Simulation summary

## orthorhombic disilicon dinitride oxide (Si2N2O) (Cmc21), (100) plane strained biaxially by -1.6%
r2SCAN results
frequency of the lowest Γ-point optical mode (negative values denote imaginary frequencies): 206.9 cm^-1
lattice thermal conductivity (κxx + κyy + κzz)/3 at room temperature: 99.74 W/mK
lattice thermal conductivity (κxx + κyy + κzz)/3 at room temperature with one isotope per element: 101.4 W/mK

## trigonal Al2LaSi2 (P-3m1), (0001) plane strained biaxially by +2%
HSE06 results
frequency of the lowest Γ-point optical mode (negative values denote imaginary frequencies): 133.8 cm^-1

## orthorhombic Cd3S2Se (Immm), pressure: 0.5 GPa
CHGNet 0.3.0 (machine-learned potential) results
frequency of the lowest Γ-point optical mode (negative values denote imaginary frequencies): -73.30 cm^-1

## tetragonal zirconium orthosilicate (ZrSiO4) (I41/amd)
PBEsol results
V/N: 10.9 A^3/atom
lab value: volume = 10.97 Å³/atom (diffraction)